Compound	Space group	System	Theory	Remark	Volume [Å^3/atom]	expt.
vacancy-ordered double perovskite Cl6Cs2Pt	-	P = 1 GPa	DFT (PBEsol)	-	27.4	Cl6Cs2Pt (Fm-3m) at ambient pressure: volume 29.41 Å³/atom (diffraction)
orthorhombic CHf3	Immm, No. 71	-	MS1	-	18.0	-
rhombohedral Al5Bi4In2P3	R3m, No. 160	-	DFT (LDA)	-	27.5	-
rhombohedral GaNiSrZn	R3m, No. 160	-	MACE-MPA-0 (machine-learned potential)	-	22.1	-
tetragonal MgSm2Y	P4mm, No. 99	-	DFT (PBEsol)	doubtful	30.6	-
tetragonal GaInLi2Se4	I-4, No. 82	-	hybrid DFT (HSE06)	-	24.9	-
BaFeRhP2	I-4m2	+0.5% uniaxial strain along [001]	hybrid DFT (HSE06)	-	18.6	-
Sr2Pt2InSi	P4mm	-	vdW-DF2	-	27.6	-
YNbN2	R-3m	-	optB88-vdW	-	12.5	-
tetragonal AgPtW	P4/nmm, No. 129	(001) in-plane biaxial strain of -2.4%	r2SCAN+D3(BJ)-ATM+SOC	-	15.5	-
rhombohedral Cd2Mg5Te7	R3m, No. 160	-	DFT (PBEsol)	-	33.6	-
YInSe3	Cm	-	rVV10	-	29.6	-
trigonal BeS	P-3m1, No. 164	(0001) in-plane biaxial strain of -2%	HSE06+D3	-	15.2	-
YbOCl	R-3m	at 4 GPa	r2SCAN+D3(BJ)	-	17.0	-
orthorhombic Ge2NbSi2Ti3	Pmmm, No. 47	-	MACE-MPA-0 (machine-learned potential)	-	15.8	-
rhombohedral IrMo3Zr2	R-3m, No. 166	-	AM05	-	17.3	-